Calculated properties

With TM, we obtain for AuB (space group P-3m1) a formation energy of 0.47 eV per atom.
Calculations on rubidium cesium zinc arsenide (RbCsZn₂As₂) (space group P-3m1) with HSE06 yield a calculated smallest direct gap of 0.976 eV, a hole mass (harmonic mean over directions) of 0.145 m_e, a shear modulus (Hill average) of 22.37 GPa, a Young's modulus (Hill average) of 54.39 GPa, an elastic constant C11 of 88.56 GPa and an elastic constant C12 of 24.58 GPa.
With HSE06, we obtain for yttrium nickel phosphide (YNiP₂) (space group I-4m2) an elastic constant C13 of 74.39 GPa, an elastic constant C33 of 234.2 GPa, an elastic constant C44 of 103.8 GPa, a Poisson's ratio (Hill average) of 0.219, a longitudinal speed of sound in a polycrystal of 6.816 km/s and a transverse speed of sound in a polycrystal of 4.088 km/s.
With r2SCAN+SOC, we obtain for Ca₂PdCuAl₄ intermetallic (space group Amm2) a density of states within about 0.2 eV of the Fermi level of 0.366 states/eV per atom.
With SevenNet-0 (machine-learned potential), we obtain for strontium magnesium gold silicide (SrMgAu₂Si₂) (space group P-3m1) a shear modulus (Hill average) of 16.73 GPa, a Young's modulus (Hill average) of 46.61 GPa, an elastic constant C11 of 118.4 GPa, an elastic constant C12 of 84.01 GPa, an elastic constant C13 of 57.36 GPa and an elastic constant C33 of 69.70 GPa.
With r2SCAN-L, we obtain for ZrNi2Cu (space group I4/mmm) a density of states within about 0.2 eV of the Fermi level of 0.431 states/eV per atom and a mean Fermi velocity of 4.300 10⁵ m/s.
Calculations on V₄MoAl intermetallic (space group P4/mmm) (at 2 GPa) with PBEsol yield a density of states within about 0.2 eV of the Fermi level of 0.791 states/eV per atom.
Calculations on GeBi2STe3 (space group R3m) with LDA (remark: doubtful: the gap is so narrow that the bands may be inverted) yield a hole mass (harmonic mean over directions) of 0.164 m_e.
Calculations on titanium tantalum aluminum carbide (Ti₆TaAlC₄) (space group P-6m2) with HISS yield a density of states within about 0.4 eV of the Fermi level of 0.355 states/eV per atom.
With PBEsol, we obtain for Co₂NiAl₃ intermetallic (space group P4/mmm) a density of states within about 0.2 eV of the Fermi level of 0.581 states/eV per atom.
Calculations on K₂CdGeSe₄ (space group I-4) with r2SCAN yield a calculated band gap of 2.06 eV.
Calculations on vacancy-ordered double perovskite Cs2HfBr6 (space group Fm-3m) with PBEsol yield a lowest optical phonon at the zone centre (negative if imaginary) of 29.17 cm⁻¹.
Calculations on copper thallium oxide (CuTlO₂) (space group R-3m) with BEEF-vdW (remark: without LO-TO splitting) yield a highest zone-center phonon frequency of 568 cm⁻¹.
With MN15-L, we obtain for Pb2Cd2S3Te (space group Cm) a calculated smallest direct gap of 1.403 eV.
In experiments on unstrained MgGeO3 (Pbca), the optical gap is 5.68 eV (polycrystal, 295 K, diffuse reflectance). With DD-RSH-CAM, we obtain for post-perovskite MgGeO₃ (biaxially strained by -1% in the (010) plane) a calculated smallest direct gap of 6.744 eV.
With WC, we obtain for Rb4SSe (space group P4/mmm) a calculated band gap of 1.89 eV.
With v2-sregTM, we obtain for La2TiTe (space group R-3m) (remark: not the ground state) a net magnetic moment of 0.53 μB per atom.
With PBEsol+SOC, we obtain for Cs2MoOBr5 (space group I4mm) (-1.5% biaxial strain in the (001) plane) a largest spin moment on one atom of 0.798 μB and a largest orbital moment on one atom, in size of 0.023 μB.
Calculations on Zn₅SSe₄ (space group R3m) ((11-20)-plane biaxial strain: +2.4%, cell clamped out of plane) with Stillinger-Weber (force field) yield an energy relative to the unstrained cell of 12.93 meV/atom and a mean in-plane stress, positive in tension of 3.799 GPa.
With r2SCAN, we obtain for NbTiMo₄ intermetallic (space group Cmm2) a volume of 16.0 Å³ per atom.
With PET-MAD-S 1.6 (machine-learned potential), we obtain for hafnium niobium iridium oxide (Hf₂NbIrO₈) (space group Cmm2) (remark: without LO-TO splitting) a highest zone-center phonon frequency of 764 cm⁻¹.
With MACE-MPA-0 (machine-learned potential), we obtain for Ge₅SSeTe₃ (space group R3m) (remark: doubtful: it relaxed to a cell whose proportions differ from the given one's by over 8%; without LO-TO splitting) a highest zone-center phonon frequency of 274 cm⁻¹.
Calculations on BaCu₃In intermetallic (space group I4mm) with PBEsol (remark: without LO-TO splitting) yield a highest zone-center phonon frequency of 179 cm⁻¹.
With optB88-vdW, we obtain for SrIn₅Pd₂ intermetallic (space group Immm) a density of states within about 0.4 eV of the Fermi level of 0.367 states/eV per atom.
With PBEsol, we obtain for CaAlAg4 (space group F-43m) a density of states within about 0.2 eV of the Fermi level of 0.479 states/eV per atom, a shear modulus (Hill average) of 25.47 GPa, a Young's modulus (Hill average) of 69.48 GPa, an elastic constant C11 of 110.1 GPa, an elastic constant C12 of 72.68 GPa and an elastic constant C44 of 31.29 GPa.
Calculations on In₃AlAs₂Sb₂ (space group Fmm2) with HSE06 yield a calculated band gap of 0.50 eV.
Calculations on MgB2C2 (space group I4/mcm) with AFQMC yield a cohesive energy of 5.775 eV/atom.
With MS-B86bl, we obtain for titanium ruthenium silicide (Ti₂RuSi₂) (space group P4/mbm) a formation energy of -0.78 eV per atom.
Calculations on calcium gallium oxide (Ca₃Ga₂O₆) (space group I4/mmm) (at 6 GPa) with DD-r2SCANH yield a calculated band gap of 4.83 eV.
Calculations on rutile VO₂ (in the unit cell of CrO₂) with SCAN yield a net magnetic moment of 0.33 μB per atom.
With r2SCAN, we obtain for Ru2PdPtO8 (space group Immm) a density of states within about 0.4 eV of the Fermi level of 0.578 states/eV per atom and a highest zone-centre vibration of the computed cell of 729.0 cm⁻¹.
Calculations on La₅Ag intermetallic (space group P4/mmm) (biaxially strained by +2% in the (110) plane) with r2SCAN yield a lattice constant a of 3.815 Å, a lattice constant c of 14.08 Å, a density of 6.506 g/cm³, a mean distance to the nearest neighbour of 3.467 Å, a shortest distance from Ag to its first shell of neighbours of 3.257 Å and a longest distance from Ag to its first shell of neighbours of 3.347 Å.